Formula	Symmetry	Theory	Result	expt.
TiO(IO3)2	Cmc2_1	r2SCAN+rVV10	calculated minimum direct energy gap 2.85 eV	-
NaY2InS4	P2/m	HSEsol	calculated minimum direct energy gap 1.52 eV; density 3.86 g/cm^3; decomposition energy ΔE_d (compound minus competing phases) 62 meV/atom	-
LiMgGeSe3	P-31m	HSEsol	calculated minimum direct energy gap 2.62 eV; density 4.44 g/cm^3	-
KI (potassium iodide)	Fm-3m	HSE06	calculated minimum direct energy gap 5.03 eV	band gap 6.2 eV (rocksalt)
RhTeI	P3m1	HSE06	calculated minimum direct energy gap 1.35 eV; calculated band gap in the presence of spin-orbit coupling 0.40 eV	-
CsLuOF2	P4/mmm	HSE06	calculated minimum direct energy gap 5.25 eV	-
YScAl2O6	C2/c	GGA-PBE	calculated minimum direct energy gap 4.83 eV	-
LaInO3	R3c	r²SCAN	calculated minimum direct energy gap 3.55 eV	-
GeOS	R-3	HSE06	calculated minimum direct energy gap 4.10 eV	-
HfZr2O5Te	Pmmn	HSE06	calculated minimum direct energy gap 1.72 eV	-
RaInAlTe4	I-4	HSE06+D3	calculated minimum direct energy gap 2.16 eV; density 5.78 g/cm^3; decomposition energy ΔE_d (compound minus competing phases) 63 meV/atom	-
monoclinic Li3Co2SbO6	-	r2SCAN+U	calculated minimum direct energy gap 2.89 eV	-
RbKO	P-43m	HSE06	calculated minimum direct energy gap 2.88 eV	-
MgMnS2	Imm2	r2SCAN+rVV10	calculated minimum direct energy gap 1.88 eV	-
Al7CrO10(OH)4	P1	r2SCAN+U	calculated minimum direct energy gap 3.99 eV	-
Sr2NCl (strontium nitride chloride)	R-3m	HSE06	calculated minimum direct energy gap 2.88 eV	-